Calculated properties

CdZn2S3 (space group P3m1) by PBEsol => average volume per atom 20.9 A^3/atom
rutile HfO2 (space group P42/mnm) by CHGNet 0.3.0 (machine-learned potential) => average volume per atom 12.7 A^3/atom; vs measured: HfO2 (P21/c): volume = 11.53 Å³/atom (diffraction)
HT-clinoenstatite MgSiO3 by PET-OMat-S+D3(BJ) (machine-learned potential) => average volume per atom 10.9 A^3/atom; vs measured: MgSiO3 (Pbca): volume = 10.41 Å³/atom (diffraction)
C2GeSi (space group C2/m) by PBE => average volume per atom 11.4 A^3/atom
SrTiO3 (space group Amm2), (010) plane strained biaxially by +2% by PBE => average volume per atom 12.7 A^3/atom; vs measured: unstrained SrTiO3 (Pm-3m): volume = 11.91 Å³/atom (diffraction)
GeGaSbSe4 (space group I-4m2) by PBEsol => average volume per atom 23.8 A^3/atom
LiMnP2O7 (space group P21) by PBE+U => average volume per atom 12.3 A^3/atom; vs measured: volume = 11.58 Å³/atom (diffraction)
TaW2N3 (space group P-62c), (0001) plane strained biaxially by +2.4% by MACE-MPA-0 (machine-learned potential) => average volume per atom 10.5 A^3/atom
RbCoP3O9 (space group P-6c2) by PBE+U => average volume per atom 14.3 A^3/atom
KNi2Se2 (space group I4/mmm), (001) plane strained biaxially by +2.4% by PET-OMat-S (machine-learned potential) => average volume per atom 20.6 A^3/atom; vs measured: unstrained KNi2Se2 (I4/mmm): volume = 20.49 Å³/atom (300 K, diffraction)
rock-salt PbTe by PBE => average volume per atom 35.3 A^3/atom; vs measured: volume = 33.60 Å³/atom (diffraction)
InGaS2 (space group P-3m1) by PET-OMAD-S+D3(BJ) (machine-learned potential) => average volume per atom 22.4 A^3/atom
Co3NiSi8 (space group I4/mmm), +1.5% uniaxial strain along [110] by GFN1-xTB (tight binding) => average volume per atom 13.9 A^3/atom
LaZn2 (space group Imma), 4 GPa by SevenNet-l3i5 (machine-learned potential) => average volume per atom 21.1 A^3/atom; vs measured: LaZn2 (Imma) at ambient pressure: volume = 23.00 Å³/atom (diffraction)
SnSiC2 (space group P3m1) by r²SCAN => average volume per atom 14.1 A^3/atom
Ag4AlVO6 (space group F222), +2% uniaxial strain along [010] by PBE => average volume per atom 12.6 A^3/atom
SiC (space group P3m1) by GFN1-xTB (tight binding) (remark: doubtful: it relaxed to a cell whose proportions differ from the given one's by over 8%) => average volume per atom 12.1 A^3/atom; vs measured: SiC (R3m): volume = 10.36 Å³/atom (diffraction)
1T-TiSe2 (space group P-3m1) by LDA => average volume per atom 19.7 A^3/atom; vs measured: volume = 21.80 Å³/atom (diffraction)
PbSi7 (space group Amm2) by LDA => average volume per atom 21.3 A^3/atom
In2Ga2AlAs5 (space group R3m) by PBE => average volume per atom 26.0 A^3/atom
Sc2InGaO6 (space group R3), (0001) plane strained biaxially by +1% by LDA => average volume per atom 11.3 A^3/atom
Zr3GeO8 (space group I-42m), +1% uniaxial strain along [100] by PBE => average volume per atom 11.2 A^3/atom; vs measured: unstrained Zr3GeO8 (I-42m): volume = 10.91 Å³/atom (diffraction)
VCoSi (space group Pnma), +3% biaxial strain in the (001) plane by PBEsol => average volume per atom 12.1 A^3/atom; vs measured: unstrained VCoSi (Pnma): volume = 12.23 Å³/atom (293 K, diffraction)
SiGe5Sb8 (space group Pm) by PBEsol => average volume per atom 32.4 A^3/atom
TaNbW2 (space group F-43m), at 3 GPa by PW91 => average volume per atom 16.7 A^3/atom
FeNiB2 (space group Amm2), +2% uniaxial deformation along [010] by MACE-MPA-0 (machine-learned potential) => average volume per atom 7.9 A^3/atom
CoNiB2 (space group Amm2), (001) plane strained biaxially by -1.5% by PBEsol => average volume per atom 7.6 A^3/atom
Pt2PdNiSi4 (space group Pm), -1% biaxial strain in the (100) plane by MACE-MPA-0 (machine-learned potential) => average volume per atom 14.2 A^3/atom
Ba2ZrTiO6 (space group Pmm2), (001) plane strained biaxially by -2% by PBEsol => average volume per atom 13.6 A^3/atom
TaNbN2 (space group Cm), (010) plane strained biaxially by -1% by r²SCAN => average volume per atom 12.8 A^3/atom
In4Te2SeS (space group P3m1) by PBE+D3(BJ) => average volume per atom 31.6 A^3/atom
Ni2PAs (space group C2/m), +2.4% biaxial strain in the (100) plane by SevenNet-l3i5 (machine-learned potential) => average volume per atom 13.7 A^3/atom